* Cs3RbAs4O8 in Pm, monoclinic: PBE+D3(BJ) volume 21.5 Å³/atom
* sulvanite-type Cu3NbS4: GGA-PBEsol lattice constant a 5.422 Å; vs observed: a = 5.5 Å (X-ray diffraction)
* GeCN2O in Cc, monoclinic: GGA-PBEsol formation energy -0.26 eV/atom
* SnSiC2 in P6_3mc, hexagonal, bismuth atom occupying a tin lattice site, 12.5% Bi: WC (remark: doubtful: the moment doesn't fit the electron count, so bands are partly filled on this k-mesh) net spin moment of the cell 0.562 μB, largest spin moment on one atom 0.138 μB